Simulation summary

VHfS4 (P2/m), sheet, 2 layers by PBE+D3(BJ) -> cleavage energy Ecl 0.5 J m⁻²
CNb2P (P63/mmc), neutral P-on-C antisite (P_C), 32-atom supercell by r²SCAN -> mean radial displacement of the defect's first coordination shell (positive outward) 0.165 Å, maximum atomic displacement in the host lattice 0.168 Å
CrMnTe2(11-20) surface (R3m), 6.6-Å-thick slab by MACE-MPA-0 (machine-learned potential) -> surface energy per unit area 0.3 J m⁻²
Nb2MnCoSb2 (R3m), Pt substituting for Co, 1 in 4 by PW91 (remark: doubtful: it includes the strain energy of another functional's geometry) -> energy of substitution 0.1 eV
Bi2Se3Te3Y2 (Cm), two-dimensional (2D) nanosheet, 1L nanosheet by LDA -> me* 0.16 m0
Al2GaSb3(010) surface (Imm2), 13.1-Å-thick slab by LAK -> E_vac − E_VBM 4.9 eV
CrSb2Ti (P-3m1) by PET-OMat-S (machine-learned potential) -> arithmetic mean of the Voigt and Reuss shear moduli 41.11 GPa, modulus of elasticity (Hill average) 104.7 GPa, c11 122.8 GPa, c12 59.70 GPa, c13 63.70 GPa, c33 85.59 GPa
CeSnO4 (I41/amd) by GGA-PBE -> c33 247.1 GPa, c44 39.38 GPa
diamond cubic elemental silicon (Fd-3m) by WC -> K0 93 GPa [measured: bulk modulus 98.8 GPa (diamond)]
Na6ZnSn2 (C2/m) by PET-OMat-S (machine-learned potential) -> average volume per atom 29 Å³ per atom [measured: volume 28.26 Å³/atom (293 K, diffraction)]
Ti2C (R-3m), (11-20) surface, 7.7 Å film by GGA-PBE -> surface energy per unit area 2.9 J m⁻²
half-Heusler NiMnSb (F-43m) by GGA-PBE -> average DOS within approximately ±0.4 eV of the Fermi level 0.308 states/eV per atom, spin polarization around the Fermi energy 68.56 %, largest atomic spin magnetic moment 3.690 μ_B [measured: ordered moment 3.79 μB (for Mn, 15 K, polarized neutron scattering)]
Li2AgCu2Cl5 (C2/m) by GGA-PBEsol -> heat of formation -1.0 eV/atom
O8Ru3W (P2/m) by GGA-PBE -> average DOS within approximately ±0.4 eV of the Fermi level 0.635 states/eV per atom
AgNi2Sn(110) surface (Fm-3m), 6.5-Å-thick slab by PET-OMAD-S (machine-learned potential) -> surface energy per unit area 1.3 J m⁻²
Pt2Mo-type Ni2V(001) surface (Immm), 15.0-Å-thick slab by r2SCAN+rVV10 -> electron work function 5.0 eV